DFT results

PBEsol predicts that ThFeH3 in Cmcm has a D_calc of 9.65 g/cm³ and an electronic DOS g(E_F) of 0.23 per eV per atom.
r2SCAN predicts that Ho2PtCu3Si4 in P-4m2 (remark: 4f levels left out) has a calculated VBM–CBM gap of 0.00 eV.
r2SCAN predicts that K2NaAuO2 in Ibam has a ΔH_f of -1.11 eV atom⁻¹.
r2SCAN predicts that Np2In5Bi in Pbam has a ΔH_f of -0.40 eV atom⁻¹.
r2SCAN predicts that CuMn2Ge2O6(OH)4 in P21/c has a maximum local magnetic moment of 3.23 Bohr magnetons, a magnetic polarization J of 0.00 T and a magnetic energy difference ΔE = E_other − E_FM (lowest-energy other order) of -11.6 meV per magnetic atom.
PBE predicts that CaBe2GeSi in P4/nmm has a net magnetization of 0.00 Bohr magnetons per atom.
r2SCAN gives CsCl-type GdAl in Pm-3m a G of 36 GPa and a Young's modulus of 90 GPa.
r2SCAN gives Eu4Be3Ge3F2 in R3m a D_calc of 6.42 g/cm³, a formation energy ΔE_cp relative to the most competing phases of 23 meV atom⁻¹, a cohesive energy (E_coh) of 4.21 eV atom⁻¹ and an electronic DOS g(E_F) of 0.56 per eV per atom.
r2SCAN predicts that Ca2FeN2 in Ibam has a cell volume per atom of 14.0 A^3/atom.
r²SCAN+U predicts that Li2CrSiO4 in P-42c has a maximum local magnetic moment of 2.92 Bohr magnetons, a magnetic polarization J of 0.00 T and a magnetic energy difference ΔE = E_other − E_FM (lowest-energy other order) of -343 meV per magnetic atom.
r²SCAN+rVV10 gives NaCrF3 in C2/c a net magnetization of 0.00 Bohr magnetons per atom.
HSE06 predicts that cubic perovskite cesium lead trichloride has a calculated lowest direct bandgap of 2.65 eV.
r2SCAN predicts that USc2RhC4 in Immm has a maximum local magnetic moment of 1.28 Bohr magnetons, a magnetic polarization J of 0.00 T, an absolute DOS spin polarization at E_F of 0.0 % and a magnetic energy difference ΔE = E_other − E_FM (lowest-energy other order) of -2 meV per magnetic atom.
r2SCAN predicts that WSi2N4 in P63/mmc has a D_calc of 6.71 g/cm³, a formation energy ΔE_cp relative to the most competing phases of -74 meV atom⁻¹ and a cohesive energy (E_coh) of 6.32 eV atom⁻¹.
r2SCAN predicts that Sr2NiRhO6 in P1 has a calculated lowest direct bandgap of 0.29 eV.
r2SCAN predicts that NaOsO3 in Im-3 has a maximum local magnetic moment of 1.04 Bohr magnetons, a magnetic polarization J of 0.00 T and a magnetic energy difference ΔE = E_other − E_FM (lowest-energy other order) of -198 meV per magnetic atom. As measured, NaOsO3 (perovskite, Pnma) has an ordered moment of 1 μB (for Os).